Simulation summary

With HSE06+D3, we obtain for carbon dioxide (P42/mnm) (at 2 GPa) an electron band mass of 0.72 m_e.

With DFT-PBEsol, we obtain for Mg2Pd5Ag3Au2 (Cm) (at 5 GPa) an atomic volume of 15.3 Å3/atom.

With r²SCAN0, we obtain for Cd2Mg2SSe3 (P3m1) a calculated Eg^dir of 3.281 eV.

With TASK, we obtain for ruthenium oxide (C2/m) (+1% biaxial strain in the (001) plane) a DOS near EF (about ±0.2 eV) of 0.491 states/eV per atom.

Calculations on CrHgTe4 (P2/m) with hybrid DFT (HSE06) (remark: doubtful: it includes the strain energy of another functional's geometry) yield an enthalpy of formation of -0.16 eV/atom.

Calculations on MnPt5Zn4 (P4/mmm) with DFT (LDA) yield a DOS near EF (about ±0.2 eV) of 0.308 states/eV per atom, a degree of spin polarisation around EF of -8.53 % and a max. atomic spin moment ms of 3.623 Bohr magnetons.

Calculations on yttrium hexaboride (Pm-3m) (+2% biaxial strain in the (110) plane, other dimensions held) with vdW-DF-cx yield a DOS near EF (about ±0.2 eV) of 0.128 states/eV per atom.

With DFT-PBEsol, we obtain for Ti6AgAu (Pm-3) a DOS near EF (about ±0.2 eV) of 1.066 states/eV per atom.

Calculations on MoSn2S4Se2 (C2/m) with r²SCAN+rVV10 yield an atomic volume of 22.9 Å3/atom.

With hybrid DFT (HSE06), we obtain for Ag2GaBiGeO6 (C2) a photon energy at which the absorption coefficient reaches 10 μm⁻¹ of 4.024 eV, a reflectance R at λ = 589 nm of 13.45 %, a real part of the complex refractive index at 589 nm of 2.158, a k (589 nm) of 0.000, a real part of the complex refractive index at 193 nm of 2.410 and a k (193 nm) of 1.211.

With DFT (r2SCAN), we obtain for TaMo (C2/m) an enthalpy of formation of -0.17 eV/atom.

Calculations on Ni2AuAl (P4/mmm) with MACE-MPA-0 (machine-learned potential) yield an atomic volume of 13.1 Å3/atom.

In experiments on PtO (P42/mmc), the volume is 12.34 Å³/atom (diffraction). With OFR2, we obtain for platinum monoxide (F-43m) an atomic volume of 14.4 Å3/atom.

Calculations on Ba2MnZnO2SeS (P3m1) (on the lattice of Sr2MnZnO2SeS) with DFT (r2SCAN) yield a calculated VBM–CBM gap of 1.14 eV.

Calculations on RbInBiH (R3m) with PET-OMAD-S (machine-learned potential) (remark: without LO-TO splitting) yield a highest optical phonon frequency at Γ of 1350 cm-1.

With TPSS, we obtain for Mn2FeGaN (P4/mmm) a magnetic moment of 1.57 μ_B/atom.